Calculated properties

revPBE run on InGaN2 (space group P3m1), -0.5% uniaxial strain along [0001] finished: theoretical Eg^dir = 0.359 eV [expt.: In0.5Ga0.5N (alloy, wurtzite, P63mc): band gap = 1.75 eV (film, 295 K, optical absorption)]
PBE run on ordered Mg0.2Zn0.8S (space group #160) finished: volume = 20.7 Å³/atom
PBEsol run on Ta2O5 (space group Pmmn) finished: mass per unit volume = 7.584 g/cm3, average nearest-neighbour interatomic distance = 1.934 angstrom, a-axis length = 3.845 angstrom, unit-cell edge length b = 13.02 angstrom, lattice parameter c = 3.866 angstrom, mean distance between the tantalum site and the 5 closest atoms = 1.949 angstrom [expt.: Ta2O5 (α, tetragonal): density = 8.53 g/cm³ (X-ray)]
r²SCAN run on WIrO5 (space group #38), -1% uniaxial strain parallel to [010] finished: near-Fermi-level density of states (DOS, window half-width ≈ 0.2 eV) = 0.233 states/eV per atom, total energy per atom referenced to zero strain = 1.804 meV/atom, uniaxial normal stress (compression negative) = -4.313 GPa
PET-OMAD-S (machine-learned potential) run on InPdAu (space group #216) (remark: without LO-TO splitting) finished: highest optical phonon frequency at Γ = 161 cm⁻¹
HSE06@PBE run on ordered ZnSe0.5Te0.5 (space group #156), +0.75% biaxial strain parallel to (11-20) finished: theoretical bandgap energy = 1.13 eV [expt.: unstrained ZnSe0.5Te0.5 (alloy, F-43m): band gap = 2.12 eV]
PBE run on WNb3TiC5 (space group #160) finished: theoretical bandgap energy = 0.00 eV
r²SCAN run on ordered FeSn0.5Si0.5 (space group #187), 6 GPa finished: theoretical bandgap energy = 0.00 eV